Computed values

## Ti2Fe3P2 (R3m), on the lattice of Ti2Ru3P2
HSE06 results
calculated minimum direct band gap: 1.678 eV

## cubic TiZrBa2O6 (Fm-3m, no. 225), ε_[111] = -1.5%, uniaxial
r2SCAN results
frequency of the lowest Γ-point optical mode (negative values denote imaginary frequencies): 118.9 cm-1
average high-frequency dielectric constant: 5.126
zero-frequency electronic refractive index (directional average): 2.264
birefringence (ne − no): -0.011

## Hf3MoCN3 (Amm2)
LDA results
calculated band gap: 0.00 eV

## TaRuAs (F-43m)
TASK results
reciprocal of the direction-averaged inverse hole effective mass: 0.601 m0

## cubic WMo3 (Pm-3n, no. 223)
PBEsol results
density of states within about 0.2 eV of the Fermi energy: 0.566 states/eV per atom

## rock-salt GaTe (Fm-3m), +0.75% biaxial strain in the (001) plane
optB88-vdW results
remark: without LO-TO splitting
highest Γ-point phonon frequency: 83 cm-1
experimental value: unstrained GaTe (monoclinic, C2/m): highest zone-centre phonon = 283.8 cm⁻¹ (angle-resolved polarized Raman)

## monoclinic RhCoTa (C2/m, no. 12), biaxial ε∥ = -1.5%, (001) plane
r2SCAN results
frequency of the lowest Γ-point optical mode (negative values denote imaginary frequencies): 113.7 cm-1

## monoclinic ZrHfS3Te (Cm, no. 8), biaxial ε∥ = +0.75%, (100) plane
HSE06+D3(BJ) results
calculated minimum direct band gap: 0.560 eV
ΔE vs. the undeformed cell: 1.212 meV/atom
mean in-plane stress (negative in compression): 1.097 GPa

## monoclinic Y6C3SeS2 (C2/m, no. 12)
r2SCAN results
formation energy from the elements: -1.55 eV atom⁻¹

## CsKCd2As2 (P4mm)
PBEsol results
formation energy from the elements: -0.41 eV atom⁻¹

## tetragonal GaIr4Fe3 (P4/mmm, no. 123)
PBEsol results
bulk modulus B: 240 GPa

## hexagonal CuMgP (P-62m, no. 189)
PBEsol results
elastic stiffness constant C33: 197.9 GPa
elastic stiffness constant C44: 41.03 GPa
VRH Poisson's ratio: 0.282
polycrystalline longitudinal elastic wave velocity vl: 6.195 km s⁻¹
vt (polycrystal): 3.416 km s⁻¹
elastic-constant Debye temperature TD: 466.2 K

## tetragonal Pb3AuBa (I4mm, no. 107)
PET-OMat-S (machine-learned potential) results
remark: doubtful: it relaxed to a cell whose proportions differ from the given one's by over 8%
volume: 33.2 Å³ per atom

## η-manganese(II) nitride (I4/mmm, no. 139), biaxial ε∥ = +1.5%, (001) plane
PET-OMat-S (machine-learned potential) results
highest zone-center phonon frequency of the computed cell: 561.4 cm-1
ΔE vs. the undeformed cell: 4.614 meV/atom
mean in-plane stress (negative in compression): 4.634 GPa

## trigonal TlGeSbCl6 (P312, no. 149)
revTPSS results
reciprocal of the direction-averaged inverse hole effective mass: 0.701 m0

## tetragonal Ag2Rh (I4/mmm, no. 139)
PET-OMat-S (machine-learned potential) results
frequency of the lowest Γ-point optical mode (negative values denote imaginary frequencies): 94.01 cm-1

## rhombohedral In7As2Sb5 (R3m, no. 160), ε_[11-20] = +0.75%, uniaxial
PBEsol results
ΔE vs. the undeformed cell: 0.293 meV/atom
stress along the uniaxial loading direction (positive for tension): 0.375 GPa

## Cu3In2ScO6 (C2/m)
PBEsol results
bulk modulus B: 137 GPa

## monoclinic Cu2Pt2AsPS4 (Cm, no. 8), at 12 gigapascals
HISS+SOC results
calculated band gap: 1.17 eV

## Pb2Cd2S3Te (R3m)
HISS results
volume: 31.5 Å³ per atom

## L12 Mn3Ge, ε_[001] = +1.2%, uniaxial
LDA results
calculated band gap: 0.00 eV
experimental value: unstrained Mn3Ge (phase not stated): band gap = 0 eV (a metal, no gap)

## trigonal PdNiReSe6 (P312, no. 149)
PBEsol+SOC results
density of states within about 0.2 eV of the Fermi energy: 0.751 states/eV per atom

## SrGeF6 (R-3m)
HSE06 results
volume: 12.7 Å³ per atom

## IrSbP (P21/c), +3% biaxial strain in the (001) plane, other dimensions held
r2SCAN results
ΔE vs. the undeformed cell: 40.62 meV/atom
mean in-plane stress (negative in compression): 10.71 GPa

## trigonal AlGaSb2 (P3m1, no. 156), uniaxial [0001] strain of +2%, laterally clamped
M08-HX results
calculated band gap: 3.13 eV

## rhombohedral ZrSi5C6 (R3, no. 146)
PET-OMAD-S (machine-learned potential) results
elastic stiffness constant C44: 122.0 GPa
VRH Poisson's ratio: 0.245
polycrystalline longitudinal elastic wave velocity vl: 9.671 km s⁻¹
vt (polycrystal): 5.619 km s⁻¹
elastic-constant Debye temperature TD: 829.9 K

## HfSn2 (I4/mmm)
LDA results
density of states within about 0.2 eV of the Fermi energy: 0.909 states/eV per atom
avg. Fermi velocity vF: 4.920 10⁵ m/s

## NaHS (I4/m), +2.4% biaxial strain in the (001) plane, other dimensions held
GW (G₀W₀@r2SCAN) results
calculated minimum direct band gap: 5.061 eV

## monoclinic Ge2SnTe4 (C2/m, no. 12)
r2SCAN results
volume: 30.4 Å³ per atom

## orthorhombic Cu2NaKBr4 (I222, no. 23)
vdW-DF3-opt2 results
reciprocal of the direction-averaged inverse hole effective mass: 1.068 m0

## rhombohedral BiLi2NaI6 (R3, no. 146), (0001) in-plane biaxial strain of +3%, no out-of-plane cell relaxation
HSE06 results
calculated band gap: 3.46 eV

## TaTiGeSi3 (C2)
r2SCAN+D3(BJ) results
density of states within about 0.2 eV of the Fermi energy: 0.237 states/eV per atom